DFT results

crystal & symmetry & case & theory & result & lab value \\
\hline
Cs₃Nb₂AsSe₁₁ & #9 & - & DFT (r2SCAN) & lattice constant a 15.453 Å; lattice constant b 14.160 Å; lattice constant c 10.365 Å; cell angle β 97.50 degrees & - \\
BiCdO₂Cl & #11 & - & hybrid DFT (HSE06) & lattice constant a 6.243 Å; lattice constant b 4.175 Å; lattice constant c 7.580 Å; cell angle β 97.81 degrees & a = 7.588, b = 4.14, c = 6.059 Å (293 K, powder X-ray diffraction, on the paper's own axes) \\
hexagonal InGaO₃ & - & - & hybrid DFT (HSE06) & lattice constant a 3.320 Å; lattice constant c 12.044 Å & a = 3.31, c = 12.039 Å (diffraction) \\
Ba₆BiB₃S₁₂ & #14 & - & DFT (r2SCAN) & lattice constant a 12.993 Å; lattice constant b 21.239 Å; lattice constant c 8.483 Å; cell angle β 101.83 degrees & - \\
NiAs-type PtSn & - & - & RPBE & lattice constant a 4.215 Å; lattice constant c 5.543 Å & a = 4.111, c = 5.439 Å (NiAs type (B8), X-ray diffraction) \\
lutetium manganese oxide (LuMnO₃) & #185 & - & optB88-vdW & lattice constant a 6.018 Å; lattice constant c 11.474 Å & a = 6.032, c = 11.358 Å (hexagonal, powder, XRD Rietveld refinement) \\
NaCl-type TmTe & - & 4f in valence & HSEsol & lattice constant a 6.325 Å & a = 6.35 Å (NaCl structure) \\
cubic BP & - & - & DFT (r2SCAN) & lattice constant a 4.536 Å & a = 4.538 Å (zincblende, 298 K) \\